Computed values

When NaSrIrH6 in F-43m is calculated with HSE06 hybrid DFT, the theoretical band-gap energy is 4.75 eV. When K2GaF5 in #123 is calculated with TASK, the theoretical band-gap energy is 8.82 eV. When Na4Be7P6 in #5 is calculated with DFT (PBE), the theoretical band-gap energy is 0.73 eV. When manganese disulfide in #166 is calculated with HSE06 hybrid DFT, the theoretical band-gap energy is 0.52 eV. When MnS2 (Pa-3) is measured, the band gap is 2.0 eV (approximate value quoted from Zhou et al.). We ran GW (G0W0@r2SCAN) on La2ThGeSe3 in #9 (start: r²SCAN) and found that its theoretical band-gap energy is 0.64 eV. When LiBO2 in Pna21 is calculated with DD-r2SCANH, the theoretical band-gap energy is 12.32 eV. When LiBO2 (P21/c) is measured, the optical gap is 7.56 eV (vacuum-UV transmission cutoff). We ran HSEsol on strontium fluoroiodide in #62 and found that its theoretical band-gap energy is 5.16 eV. When KCuMoS4 in I-4 is calculated with HSE06 hybrid DFT, the theoretical band-gap energy is 1.88 eV. We ran HSE06 hybrid DFT on BaMg2Sb2 in P-3m1 and found that its theoretical band-gap energy is 1.37 eV. When FePO4 in C2 is calculated with HSE06 hybrid DFT, the theoretical band-gap energy is 4.28 eV. When Hg2GeSe4 in #121 is calculated with HSEsol, the theoretical band-gap energy is 1.36 eV. When Hg2GeSe4 (low-temperature tetragonal, I-4) is measured, the band gap is 1.17 eV. We ran DD-r2SCANH with spin-orbit coupling on La2BeP4 in #122 and found that its theoretical band-gap energy is 0.65 eV.